Calculated properties

HSE06 predicts that Cd3PbTe4 (cadmium lead telluride) [Pm-3m] has a calculated band gap of 0.0 eV.

r2SCAN gives Ta6HfRu [I4/mmm] a V/N of 18 Å^3/atom.

LDA gives LaIrSbO6 [P312] (-1.5% biaxial strain in the (0001) plane) a density of states N(E) averaged over approximately E_F ± 0.2 eV of 0.694 states/eV per atom, a near-E_F spin polarization of -49.08 % and a largest single-site spin moment (m_max) of 0.493 μB.

r2SCAN predicts that TiZr3Pt4 intermetallic [Pmmm] has a density of states N(E) averaged over approximately E_F ± 0.2 eV of 0.915 states/eV per atom.

rev-vdW-DF2 gives TeAsI [C2/m] (remark: without LO-TO splitting) a maximum zone-center phonon frequency (no LO-TO splitting) of 207 cm-1.

HSE12s gives Nb2GaC (niobium gallium carbide) [R-3m] a c13 of 113.9 GPa, a c33 of 282.1 GPa, a c44 of 51.55 GPa, a VRH Poisson's ratio of 0.306, a polycrystalline longitudinal elastic wave velocity v_l of 6.088 km/s and an isotropic aggregate V_S of 3.219 km/s.

PET-OMat-S (machine-learned potential) gives La3CuHfSe7 [P63] (remark: without LO-TO splitting) a maximum zone-center phonon frequency (no LO-TO splitting) of 244 cm-1.

SOGGA11-X gives InGa2Al3P6 (indium gallium aluminum phosphide) [P3m1] a V/N of 21 Å^3/atom.

PET-OMat-S (machine-learned potential) gives SrCo4P3 (strontium cobalt phosphide) [P4/mmm] a ΔH_f of -0.8 eV per atom.

PBEsol+SOC gives NiAgCuAl intermetallic [Pmmm] a density of states N(E) averaged over approximately E_F ± 0.2 eV of 0.435 states/eV per atom.

PET-OMat-S (machine-learned potential) gives SrPb2Te3 (strontium lead telluride) [P-3m1] a V/N of 36 Å^3/atom.

vdW-DF2 gives Cd3PbS3Se [P4/mmm] a ΔH_f of -0.7 eV per atom.

HSE06 predicts that epsilon-Fe3N (↑↓↑↓ spin order) has a largest single-site spin moment (m_max) of 2.803 μB. As measured, Fe3N (P6322) has an ordered moment of 2.2 μB (powder, for Fe, 4.2 K, time-of-flight neutron diffraction).

MACE-MPA-0 (machine-learned potential) predicts that LaPtAsO [P4/nmm] has a shear modulus (VRH average) of 30.15 GPa, an aggregate Young's modulus Y (VRH) of 81.08 GPa, a c11 of 155.5 GPa, a c12 of 72.35 GPa, a c13 of 71.92 GPa and a c33 of 84.93 GPa.

r2SCAN gives BaZnCd6 [P4/mmm] (-1% biaxial strain in the (110) plane) an a-axis lattice constant of 4.708 Å, a lattice parameter c of 9.188 Å, a D_calc of 7.153 g/cc, a mean nearest-neighbor separation of 2.897 Å, a minimum first-shell distance around Zn of 2.783 Å and a longest Zn–neighbour distance in the first coordination sphere of 2.783 Å.

HSE06 gives CaFeAs2O6 [R3] a largest single-site spin moment (m_max) of 4.196 μB and an optical transition energy (median) of 6.306 eV.

HISS predicts that Ba5Mg [Cmmm] has a density of states N(E) averaged over approximately E_F ± 0.2 eV of 1.137 states/eV per atom, a shear modulus (VRH average) of 5.66 GPa, an aggregate Young's modulus Y (VRH) of 14.12 GPa, a total energy with respect to the C2/m structure of 30.24 meV/atom, a VRH Poisson's ratio of 0.247 and a polycrystalline longitudinal elastic wave velocity v_l of 2.232 km/s.

PBEsol gives Fe8GaGe2 (iron gallium germanide) [Immm] (remark: doubtful: it relaxed to a cell whose proportions differ from the given one's by over 8%) a bulk modulus B_0 of 178 GPa.

MS-B86bl gives Mg2ZnSe2Te [I-4m2] (remark: doubtful: it includes the strain energy of another functional's geometry) a ΔH_f of -0.9 eV per atom.

PET-OMat-S (machine-learned potential) predicts that IrPt4Ag3 intermetallic [P3m1] (+1.5% equibiaxial strain in (0001)) has an energy relative to the unstrained structure of 6.674 meV/atom and a mean in-plane normal stress in the tension-positive convention of 4.166 GPa.

PBEsol predicts that KBiSn2O6 (potassium bismuth tin oxide) [R3] (lattice fixed to that of KBiTi2O6) has an E_onset (α = 10 μm⁻¹) of 3.605 eV, a reflectance at 589 nm of 16.58 %, a refractive index at 589 nm of 2.374, an imaginary part of the refractive index at 589 nm of 0.000, a refractive index at 193 nm of 2.112 and an imaginary part of the refractive index at 193 nm of 1.063.

PBEsol predicts that YZnGa [Imm2] has a V/N of 19 Å^3/atom.

PBEsol+D3(BJ) predicts that cubic ZnS has a calculated minimum direct band gap of 2.207 eV. Measurements on it find a band gap of 3.54 eV (β, 300 K).

mBEEF predicts that LaIr2Zn2 intermetallic [I4/mmm] (+1.8% shear deformation between [100] and [001]) has a density of states N(E) averaged over approximately E_F ± 0.2 eV of 0.429 states/eV per atom.

HSE06 predicts that VNb3C2N2 [P3m1] has a density of states N(E) averaged over approximately E_F ± 0.2 eV of 0.438 states/eV per atom, a shear modulus (VRH average) of 171.3 GPa, an aggregate Young's modulus Y (VRH) of 435.4 GPa, a c11 of 557.3 GPa, a c12 of 212.2 GPa and a c13 of 121.8 GPa.

r2SCAN predicts that Au12Zn3Cu intermetallic [Im-3m] (+1.2% equibiaxial strain in (001)) has a V/N of 17 Å^3/atom.

GW (G₀W₀@r2SCAN) gives Al6BAs7 [R3m] a calculated minimum direct band gap of 1.247 eV.

LDA predicts that Ba2SrPbS4 (barium strontium lead sulfide) [P2/m] (remark: doubtful) has an electron band mass of 0.47 m_0.

r2SCAN gives Sr2BaNbO6 (strontium barium niobium oxide) [C2/m] (lattice fixed to that of Sr2CaNbO6) a mean nearest-neighbor separation of 2.078 Å and an average nearest-neighbor distance at the 6-coordinate Ba site of 2.441 Å.

PBEsol predicts that Nb7Mo intermetallic [I4/mmm] has a c33 of 281.4 GPa, a c44 of 16.91 GPa and a VRH Poisson's ratio of 0.434.

r2SCAN gives pavonite (AgBi3S5) (ε_biax = +3% in the (100) plane, all other strains zero) a mean nearest-neighbor separation of 2.647 Å, a minimum first-shell distance around S of 2.526 Å and a longest S–neighbour distance in the first coordination sphere of 3.129 Å.

HSEsol gives Ni5PbGe [P4/mmm] a c33 of 261.7 GPa, a c44 of 85.22 GPa, a VRH Poisson's ratio of 0.323, a polycrystalline longitudinal elastic wave velocity v_l of 5.122 km/s, an isotropic aggregate V_S of 2.621 km/s and a Debye temperature from elastic constants of 374.5 K.